With HSE12, we obtain for tetragonal CdAg<sub>2</sub>SiS<sub>4</sub> (space group I-42m, no. 121) a theoretical band-gap energy of 2.5 eV. Measurements on CdAg2SiS4 (Pmn21) find a band gap of 2.56 eV (powder, diffuse reflectance).

Calculations on the (010) surface of monoclinic HfTl<sub>2</sub>Se<sub>3</sub> (space group P2<sub>1</sub>/m, no. 11) (thickness t = 5.9 Å) with HISS yield a theoretical band-gap energy of 2.5 eV.

Calculations on Zr2CoNiBi2 (space group P-4m2) with HSE yield a theoretical band-gap energy of 0.0 eV.

With HSE, we obtain for the (100) surface of monoclinic K<sub>2</sub>HOBr (space group P2<sub>1</sub>/m, no. 11) (thickness t = 12.6 Å) a theoretical band-gap energy of 4.8 eV.

With HSE03, we obtain for the (11-20) surface of trigonal Al<sub>3</sub>InAs<sub>2</sub>Sb<sub>2</sub> (space group P3m1, no. 156) (thickness t = 8.5 Å) a theoretical band-gap energy of 1.6 eV.

With HSE, we obtain for Cs2LiFeCl6 (space group Fm-3m) (remark: not the ground state) a theoretical band-gap energy of 3.0 eV.

Calculations on monoclinic InZr<sub>3</sub>C (space group C2/m, no. 12) with r2SCAN+SOC yield a theoretical band-gap energy of 0.0 eV.

With r²SCAN, we obtain for monoclinic BiMnCuSe<sub>3</sub> (space group P2<sub>1</sub>/m, no. 11) (remark: not the ground state) a theoretical band-gap energy of 0.3 eV.

With HSE, we obtain for a (100)-oriented slab of Ni<sub>2</sub>PtCo<sub>3</sub> (around 11 Å in thickness, indices relative to the ordered structure's axes, outermost Ni exchanged for Pd) a theoretical band-gap energy of 0.0 eV.

Calculations on a two-dimensional (2D) nanosheet of orthorhombic ScOBr (space group Pmmn, no. 59) (thickness 1 layer) with HSE06+D3(BJ) yield a theoretical band-gap energy of 4.8 eV.

Calculations on the (100) surface of orthorhombic Ti<sub>5</sub>Ge (space group Cmmm, no. 65) (thickness t = 7.8 Å) with r2SCAN+SOC yield a theoretical band-gap energy of 0.0 eV.

With HSE12, we obtain for the (11-20) surface of hexagonal ScKO<sub>2</sub> (space group P6<sub>3</sub>/mmc, no. 194) (thickness t = 6.4 Å) a theoretical band-gap energy of 4.1 eV.

Calculations on triclinic Y<sub>2</sub>K<sub>2</sub>Si<sub>2</sub>SeS<sub>7</sub> (space group P1, no. 1) with HSE yield a theoretical band-gap energy of 3.7 eV.

With HISS, we obtain for a (0001)-oriented slab of Au<sub>3</sub>Sb<sub>2</sub> (film thickness ~8 Å) a theoretical band-gap energy of 0.0 eV.

Calculations on the (100) surface of orthorhombic PbCaBa (space group Pnma, no. 62) (thickness t = 8.8 Å) with TASK (remark: doubtful: the cells may differ in a second way, such as a distortion that only some of them made, so their differences needn't come from the stated change) yield a theoretical band-gap energy of 0.0 eV.

With HSE, we obtain for the (100) surface of orthorhombic NbCaO<sub>3</sub> (space group Pnma, no. 62) (thickness t = 11.3 Å) a theoretical band-gap energy of 0.0 eV.

With HSEsol, we obtain for the (010) surface of SnSi6C (space group Cm) (5.5 Å film) a theoretical band-gap energy of 0.4 eV.

Calculations on the (0001) surface of hexagonal Nb<sub>3</sub>Se<sub>4</sub> (space group P6<sub>3</sub>/m, no. 176) (thickness t = 3.4 Å) with vdW-DF-C09 yield a theoretical band-gap energy of 0.0 eV. As measured, bulk Nb3Se4 (Nb3Te4 type, P63/m) has a band gap of 0 eV (a metal, no gap).

With SOGGA, we obtain for the (110) surface of tetragonal PbCa (space group P4/mmm, no. 123) (thickness t = 20.1 Å) a theoretical band-gap energy of 0.0 eV.

Calculations on the (010) surface of monoclinic AuBa<sub>2</sub>N<sub>2</sub> (space group C2/c, no. 15) (thickness t = 4.3 Å) with r²SCAN (remark: doubtful: the gap is so narrow that the bands may be crossed or inverted) yield a theoretical band-gap energy of 0.1 eV.

Calculations on triclinic KCl<sub>3</sub> (space group P-1, no. 2) with evGW0@r2SCAN yield a theoretical band-gap energy of 5.8 eV.

Calculations on the (010) surface of monoclinic CoTiSi (space group P2<sub>1</sub>/m, no. 11) (thickness t = 5.5 Å) with r²SCAN yield a theoretical band-gap energy of 0.0 eV.

Calculations on rhombohedral Pb<sub>4</sub>Sr<sub>4</sub>S<sub>4</sub>TeSe<sub>3</sub> (space group R3m, no. 160) with HSE yield a theoretical band-gap energy of 2.3 eV.

Calculations on the (010) surface of orthorhombic Ga<sub>5</sub>PdPtCa (space group Imm2, no. 44) (thickness t = 11.0 Å) with GGA-PBEsol yield a theoretical band-gap energy of 0.0 eV.

Calculations on rhombohedral Au<sub>2</sub>GeSb (space group R-3m, no. 166) with HSE yield a theoretical band-gap energy of 0.0 eV.

With r2SCAN0, we obtain for LaY2AlO6 (space group R3) a theoretical band-gap energy of 7.1 eV.

With HSE, we obtain for the (0001) surface of hexagonal Pt<sub>2</sub>Te (space group P6<sub>3</sub>/mmc, no. 194) (thickness t = 17.4 Å) a theoretical band-gap energy of 0.0 eV.

With HSE, we obtain for a (0001)-oriented slab of Ge<sub>3</sub>N<sub>4</sub> (film thickness ~8 Å) a theoretical band-gap energy of 2.0 eV.

With HISS+SOC, we obtain for the (101) surface of tetragonal Rb<sub>2</sub>TeO<sub>2</sub>F<sub>4</sub> (space group I4/m, no. 87) (thickness t = 5.1 Å) a theoretical band-gap energy of 6.5 eV.

With HSE, we obtain for monoclinic Al<sub>3</sub>CuNiPdZrHf<sub>2</sub> (space group Pm, no. 6) a theoretical band-gap energy of 0.0 eV.

Calculations on Ba2ZnAsBi (space group P21/m) with HSE yield a theoretical band-gap energy of 0.8 eV.

With HSE, we obtain for orthorhombic Li<sub>3</sub>PSe<sub>4</sub> (space group Pmn2<sub>1</sub>, no. 31) a theoretical band-gap energy of 2.9 eV.